Simulation summary

ScVGe2(100) (Pmn21), film thickness 5.6 Å; DFT-LDA; calculated band gap: 0.00 eV
ordered Hf0.5Zr0.5O2(010) (P21/m), film thickness 3.6 Å; HSE06@PBE; calculated band gap: 5.54 eV
B11 TiAg(100), film thickness 10.2 Å; EAM (force field); surface energy: 1.30 J/m2
Ge2SiN4(010) (P21/m), film thickness 4.6 Å; DFT (PBE); electron affinity: 5.46 eV
BiVS2Se2 (Pm), sheet, 1 layer; PBE+D3(BJ); cleavage energy: 0.48 J/m2
CuRu3 (Pm-3m); BLYP (remark: doubtful: it includes the strain energy of another functional's geometry); energy of mixing from Cu and Ru in the Fm-3m structure: 255.2 meV/atom
AlBN2 (P3m1), neutral H interstitial, under -1% of biaxial strain in the (0001) plane, 36-atom cell; r2SCAN meta-GGA; net spin moment of the cell: 1 μB; largest spin moment on one atom: 0.294 μB
Ga2AlPAs2(010) (Imm2), film thickness 12.0 Å; HSE06@PBE; calculated band gap: 1.64 eV
SrSnS3(010) (Pnma), film thickness 3.9 Å; DFT (PBEsol); calculated band gap: 2.58 eV
CsCl-type LaZn (Pm-3m), (110) surface, 10.6 Å film; PBE+D4 (remark: doubtful: it includes the strain energy of another functional's geometry); surface energy: 0.94 J/m2
KAuS (Cmcm); r²SCAN+D4; calculated smallest direct gap: 2.656 eV
S phase (MgCuAl2), (001) facet, film thickness 10.6 Å; DFT (PBEsol); mean distance to the nearest neighbour: 2.523 Å; distance between the film's outermost nuclei: 9.784 Å; shortest distance between two atoms: 2.456 Å
Ga4AlSb5 (Cm), Ge substituting for Sb (site 3 of 5), 1 in 15; PET-MAD-S 1.6 (machine-learned potential); substitution energy: 0.52 eV
kotulskite (palladium monotelluride), (11-20) facet, film thickness 10.5 Å; DFT (PBE); density of states within about 0.2 eV of the Fermi level: 0.570 states/eV per atom
CuPt-ordered Al0.5Ga0.5As(11-20) (R3m), film thickness 6.0 Å; r2SCAN meta-GGA (remark: doubtful: it includes the strain energy of another functional's geometry); surface energy: 0.84 J/m2
B2 LaHg(110), film thickness 11.1 Å; DFT (PBEsol); surface energy: 1.06 J/m2
Hf3ZrS5Se3 (Pm), sheet, 2 layers; PBE+D3(BJ); ionization energy: 5.83 eV
Al3Cu (Pm-3m); DFT (PBEsol); volume: 14.8 Å³/atom
TaNb5As3P3 (Cm); MACE-MPA-0 (machine-learned potential); bulk modulus: 199 GPa
SnSi2N4 (P21/m); SCAN; calculated widest gap near the Fermi level: 2.625 eV; calculated gap between filled and empty levels: 2.625 eV
ordered MgSiAs1.5P0.5 (C2); DFT (PBEsol); density: 3.310 g/cm³; mean distance to the nearest neighbour: 2.365 Å; lattice constant a: 11.93 Å; lattice constant b: 5.903 Å; lattice constant c: 5.860 Å; β of the conventional cell: 118.8 °
Rh2Sn(010) (Pnma), film thickness 8.4 Å; DFT (PBEsol); mean distance to the nearest neighbour: 2.619 Å; distance between the film's outermost nuclei: 6.605 Å; shortest distance between two atoms: 2.586 Å
BaMgC2O6 (R-3m), (11-20) surface, 5.0 Å film; SevenNet-l3i5 (machine-learned potential); surface energy: 0.70 J/m2
α-LiBi(110), film thickness 7.1 Å; DFT-LDA (remark: doubtful); work function: 4.36 eV
ordered AlTe0.5Se0.5, neutral selenium antisite on the tellurium site in a sheet, 36-atom simulation cell; r2SCAN meta-GGA (remark: doubtful); electron affinity: 3.59 eV
Zr3VN4 (P4/mmm), molybdenum dopant on a vanadium site, substitution level 1/4; DFT (PBE) (remark: doubtful); net spin moment of the cell: 1.938 μB
1T-hafnium disulfide (P-3m1), atomically thin sheet, 3-layer slab; optB88-vdW; ionization energy: 6.56 eV
BiTaSe4 (P-6m2), ε_biaxial = -1.5%, strain plane (0001); rev-vdW-DF2; density of states within about 0.4 eV of the Fermi level: 0.655 states/eV per atom
vacancy-ordered double perovskite cesium platinum iodide, gallium dopant on a platinum site, substitution level 1/4; DFT-LDA; calculated widest gap near the Fermi level: 0.314 eV; calculated gap between filled and empty levels: 0.000 eV; vs experimental value: undoped Cs2PtI6 (Fm-3m): optical gap 1.3 eV (powder, UV-vis-NIR with integrating sphere)
Ti4CN(100) (C2/m), film thickness 8.9 Å; DFT (PBE); density of states within about 0.2 eV of the Fermi level: 0.867 states/eV per atom
MnZnS2 (P3m1), iron dopant on a manganese site, substitution level 1/9; DFT (PBEsol) (remark: not the ground state); substitution energy: 0.72 eV
LaCuO3 (R-3c), (11-20) surface, 8.2 Å film; r2SCAN meta-GGA; work function: 6.27 eV